Calculated properties

formula & space group & system & measured & functional & net magnetic moment [μB per atom] \\
\hline
Hf₂TiIrO₈ & C2/m, monoclinic & -4.5% biaxial strain in the (001) plane & - & vdW-DF2 & 0.08 \\
orthorhombic MnCoGe & - & +3.38% shear strain between [100] and [001] & unstrained MnCoGe (orthorhombic TiNiSi-type, Pnma): saturation moment per atom 1.287 μB (literature measurement) & DFT (r2SCAN) & 1.32 \\